When a (001)-oriented cubic CuSe2 surface [Pa-3] (6.0 Å thin film) is calculated with DFT (PBEsol), the mean distance to the nearest neighbour is 2.411 Å, the distance between the film's outermost nuclei is 4.430 Å and the shortest distance between two atoms is 2.399 Å.
When a two-dimensional structure of Ga6Te3Se2S is calculated with r2SCAN+rVV10 (remark: doubtful), the electron affinity is 3.7 eV.
When a (11-20)-oriented wurtzite CdS surface (10.5 Å thin film) is calculated with PW91, the computed smallest direct gap is 1.664 eV. As measured, bulk CdS (wurtzite, P63mc) has a band gap of 2.42 eV (at Γ).
We ran PBEsol+D3(BJ)-ATM on a sheet of 1T-TiTe2 [P-3m1] (2 layers) and found that its cleavage energy is 1.0 J/m2.
We ran HSE06@PBE on a sheet of GaS [R-3m] (1 layer) and found that its computed band gap is 3.5 eV. Measurements on GaS (3-layer polytype, R-3m) find a band gap of 2.55 eV (film, room-temperature photoluminescence).
When trigonal Cu6BrF2I3 [P31m] is calculated with DFT (PBEsol), the formation energy is -0.4 eV/atom.
When face-centered cubic Ru is calculated with DFT (r2SCAN), the density of states within about 0.4 eV of the Fermi level is 1.030 states/eV per atom.
We ran LAK on a neutral missing Ca atom in cubic CaCl2 [Fm-3m] (24 atoms/cell) (remark: doubtful: the moment doesn't fit the electron count, so bands are partly filled on this k-mesh) and found that its net spin moment of the cell is 1.512 μB and its largest spin moment on one atom is 0.109 μB.
We ran DFT (PBE) on a (111)-oriented L12 ZnPt3 surface (6.8 Å thin film) and found that its work function is 5.2 eV.
We ran DFT (PBEsol) on a (100)-oriented monoclinic PbSnS2 surface [C2/m] (14.4 Å thin film) and found that its work function is 4.0 eV. As measured, Sn0.5Pb0.5S (alloy, orthorhombic layered (SnS type), Pnma) has a work function of 4.2 eV (film, (100) face, UPS).
We ran DFT (PBE) on monoclinic NaLaGa8 [C2/m] and found that its volume is 21 Å³/atom.
We ran hybrid DFT (HSE06) on a two-dimensional structure of monoclinic HfVS4 [C2/m] (2L) and found that its net magnetic moment is 0.2 μB/atom.
When a S-for-N substitution (next to 3 Ge and 1 Si) in rhombohedral ordered Ge1.5Si1.5N4 [R-3m] (1/16 substitution) is calculated with DFT (PBEsol) (remark: doubtful: it includes the strain energy of another functional's geometry), the substitution energy is 3.7 eV.
When the (100) surface of KMnP [P4/nmm] (5.7 Å film) is calculated with DFT (PBE) (remark: not the ground state), the work function is 2.8 eV.
We ran DFT (PBE) on a neutral In-on-Sb antisite in In3AlP3Sb [Amm2] (32-atom cell) and found that its computed gap between filled and empty levels is 0.000 eV.
When a two-dimensional structure of ordered In0.5Ga0.5Se0.25S0.75 is calculated with PBEsol+D3 (remark: doubtful: it includes the strain energy of another functional's geometry), the formation energy is -0.6 eV/atom.